DFT results

silver tantalate (No. 167), point defect Ta_Ag^{×}, 30-atom cell, from the pure elements / PET-OMAD-S (machine-learned potential) / defect formation energy 0.05 eV
brookite TiO2 (Pbca), (010) surface, 4.6 Å film / GGA-PBEsol / VBM depth below vacuum 8.09 eV [experiment: TiO2 (phase not stated): ionisation energy = 7.3 eV]
Ga3ScO6 (No. 146) / SCAN (remark: doubtful: it includes the strain energy of another functional's geometry) / E_f -2.44 eV/atom
defect chalcopyrite cadmium thiogallate (No. 82) / GGA-PBE / a-axis length 5.642 angstrom / unit-cell parameter c 10.43 angstrom [experiment: a = 5.577, c = 10.08 Å (thiogallate)]
Sn (P63/mmc) / GGA-PBE (remark: doubtful) / mean density of states in a window of roughly ±0.2 eV centred on E_F 0.056 states/eV per atom
Pt3Mg2O8(0001) slab (No. 166), 14.5 Å film / HSEsol / calculated band gap 2.99 eV
thallium gallium telluride(101) slab (No. 140), 5.3 Å film / GGA-PBEsol / nearest-neighbor distance averaged over all atoms 2.790 angstrom / slab thickness between the outermost nuclei 3.231 angstrom / shortest interatomic distance 2.637 angstrom
6H-SiC (P63mc), Sb substituting for Si (site 1 of 3), 16.7% Sb / PBE+D3(BJ) / net spin magnetic moment per cell 1 μB / max. atomic spin moment m_s 0.405 μB
α-quartz silica / GGA-PBEsol / mean atomic volume 12.5 Å^3/atom [experiment: volume = 12.62 Å³/atom (diffraction)]
hexagonal sodium antimonide(0001) slab (No. 194), 19.1 Å film / r²SCAN / nearest-neighbor distance averaged over all atoms 3.101 angstrom / slab thickness between the outermost nuclei 17.21 angstrom / shortest interatomic distance 3.071 angstrom
Ag3Ti (No. 221) / GGA-PBE / mean density of states in a window of roughly ±0.4 eV centred on E_F 1.721 states/eV per atom / max. atomic spin moment m_s 0.001 μB / spin polarisation in the vicinity of the Fermi level 44.74 %
SnIn2Au2Sb (No. 25), point defect Zn_In (site 1 of 4), 1 in 8 / GGA-PBEsol / a-axis length 4.639 angstrom / length of lattice vector b 4.683 angstrom / unit-cell parameter c 13.22 angstrom / avg. dopant–NN distance (10 neighbors) 3.064 angstrom / atomic volume change ΔΩ/Ω_0 -1.671 %
6H-perovskite Ru2CaBa3O9, point defect V_Ru^{×}, 30-atom cell / AM05 (remark: doubtful: the moment doesn't fit the electron count, so bands are partly filled on this k-mesh) / net spin magnetic moment per cell 4.124 μB / max. atomic spin moment m_s 0.909 μB
delta-SnAu / GGA-PBE (remark: doubtful) / mean density of states in a window of roughly ±0.4 eV centred on E_F 0.326 states/eV per atom
D03 GaFe3 / r²SCAN / mean density of states in a window of roughly ±0.2 eV centred on E_F 0.920 states/eV per atom / avg. Fermi velocity v_F 3.010 10⁵ m/s / spin polarisation in the vicinity of the Fermi level -62.68 % / max. atomic spin moment m_s 2.512 μB [experiment: ordered moment = 1.5 μB (for Fe, 298 K, site A)]
Zn2Mg2S3Se(11-20) slab (No. 156), 5.9 Å film / GGA-PBEsol / electron affinity χ 3.30 eV
Pt4Ir (No. 87) / LDA / mean density of states in a window of roughly ±0.2 eV centred on E_F 1.644 states/eV per atom
ZrHfC2(100) slab (No. 129), 6.6 Å film / GGA-PBE / vacuum work function 3.19 eV
SnSi3 (No. 160) / MS2 / calculated largest gap near E_F 0.551 eV / calculated energy gap between occupied and unoccupied states 0.551 eV
AlInPSb(11-20) slab (No. 160), 10.8 Å film / HSE06@PBE / calculated direct band gap 1.415 eV
rhombohedral antimony telluride (No. 166), under +3% of biaxial strain in the (0001) plane / PBE+D3(BJ) (remark: doubtful) / calculated energy gap between occupied and unoccupied states 0.083 eV
GaNi2Sb(100) slab (No. 31), 7.3 Å film / GGA-PBE / mean density of states in a window of roughly ±0.2 eV centred on E_F 0.755 states/eV per atom
GaBP2 (No. 156) / MACE-MPA-0 (machine-learned potential) (remark: without LO-TO splitting) / highest phonon wavenumber at q = 0 (without LO–TO splitting) 517 cm⁻¹
orthorhombic tantalum(V) nitride(010) slab, 10.2 Å film / WC / VBM depth below vacuum 6.02 eV [experiment: Ta3N5 (orthorhombic, Cmcm): ionisation energy = 6.2 eV (nanostructure, UPS)]